DFT results

Within r2SCAN meta-GGA, trigonal intermetallic RuNiCu9Al in P3m1, #156 is found to have a density of states within about 0.4 eV of the Fermi level of 0.583 states/eV per atom.

tetragonal Hf2La2O5Se2 in I4/mmm, #139 was studied in DFT (PBEsol), where its volume equals 18.0 Å³/atom.

Within WC, tetragonal ordered Si0.5Ge0.5 in P4322, #95 (remark: doubtful: it includes the strain energy of another functional's geometry) is found to have a formation energy of 0.02 eV/atom.

Ce2Se2BrCl in P-4m2 was studied in HSE06 hybrid DFT, where its magnetic moment equals 0.33 μB/atom.

orthorhombic calcium silver antimonide CaAgSb in Pnma, #62 (ε_biax = +1.5% in the (001) plane) was studied in ωB97X, where its calculated smallest direct gap equals 4.671 eV and its median energy of the optical transitions equals 7.422 eV.

Hf4FeCu3 in Pmmm (+1.6% biaxial strain in the (001) plane) was studied in DFT (PBEsol), where its longest distance from Cu to its first shell of neighbours equals 3.217 Å and its strain normal to the (001) plane equals -1.477 %.

Within HSE06 hybrid DFT, orthorhombic vanadium tin tantalum oxide VSn2TaO8 in Immm, #71 is found to have a magnetic moment of 0.17 μB/atom.

tetragonal intermetallic CsMg4Bi3 in P4/mmm, #123 was studied in r2SCAN meta-GGA, where its lattice constant a equals 4.811 Å, its lattice constant c equals 11.69 Å, its density equals 5.261 g/cm³ and its mean distance to the nearest neighbour equals 3.069 Å.

Pb2FeTaO6 in Pmm2 (+1% uniaxial strain along [001]) was studied in HSE12s (remark: not the ground state), where its calculated band gap equals 2.93 eV.

Within DFT (PBEsol), DyCsSe2 in R-3m (remark: doubtful) is found to have a density of states within about 0.2 eV of the Fermi level of 1.508 states/eV per atom.

Within r2SCAN meta-GGA, hexagonal intermetallic UFeGa in P-62m, #189 (+2.4% uniaxial deformation along [0001], cell otherwise fixed) (remark: doubtful) is found to have a density of states within about 0.2 eV of the Fermi level of 1.230 states/eV per atom, a spin polarisation near the Fermi level of 48.93 % and a largest spin moment on one atom of 2.136 μB.

Within PET-OMAD-S+D3(BJ) (machine-learned potential), triclinic indium zirconium telluride In4ZrTe4 in P-1, #2 (uniaxial [001] strain of -1%) is found to have a volume of 27.6 Å³/atom.

Within DFT-LDA, orthorhombic yttrium scandium gallium nitride YScGaN3 in Imm2, #44 (remark: doubtful: it includes the strain energy of another functional's geometry) is found to have a formation energy of -1.46 eV/atom.

Within DFT (PBEsol), Sr2Pt2SiGe5 in Amm2 is found to have a formation energy of -0.68 eV/atom.

Nb8Ni3Ru in C2/m was studied in HSE06 hybrid DFT, where its calculated band gap equals 0.00 eV.

orthorhombic barium niobium oxide BaNb2O6 in Pmma, #51 (ε_biax = +1.2% in the (001) plane) was studied in HSE06 hybrid DFT, where its calculated smallest direct gap equals 3.769 eV. As measured, unstrained BaNb2O6 (C2221) has a band gap of 3.77 eV (powder, diffuse reflectance).

Within PET-OMAD-S (machine-learned potential), tetragonal intermetallic YSc2Au3 in P4/mmm, #123 is found to have a shear modulus (Hill average) of 36.97 GPa, a Young's modulus (Hill average) of 98.87 GPa, an elastic constant C11 of 134.0 GPa, an elastic constant C12 of 84.69 GPa, an elastic constant C13 of 81.90 GPa and an elastic constant C33 of 146.2 GPa.

Within r2SCAN meta-GGA, K5CuSb2 in R-3m is found to have an electron effective mass of 0.22 m_e.

Within DFT-LDA, cubic niobium copper telluride Nb4CuTe8 in F-43m, #216 (at the lattice parameters of V4CuTe8) is found to have a density of states within about 0.4 eV of the Fermi level of 0.798 states/eV per atom.

Within MACE-MPA-0 (machine-learned potential), Nb2TiWC4 in P3m1 is found to have a lowest optical phonon at the zone centre (negative if imaginary) of 90.30 cm⁻¹.

Within DFT (PBEsol), Mn7Ni in Pmmm (+3% biaxial strain in the (001) plane) (remark: doubtful) is found to have a volume of 10.9 Å³/atom.

triclinic C8H7BrO2Ru in P-1, #2 (pressurized to 6 GPa) was studied in DFT-LDA, where its volume equals 8.8 Å³/atom. Measurements on C8H7BrO2Ru (P-1) at ambient pressure find a volume of 12.71 Å³/atom (298 K, diffraction).

Within DD-r2SCANH, monoclinic C20H28F2O4 in P21/c, #14 is found to have a calculated smallest direct gap of 7.225 eV.

Within DFT (PBEsol), rhombohedral gold indium selenide AuInSe2 in R-3m, #166 (remark: without LO-TO splitting) is found to have a highest zone-center phonon of 255 cm-1.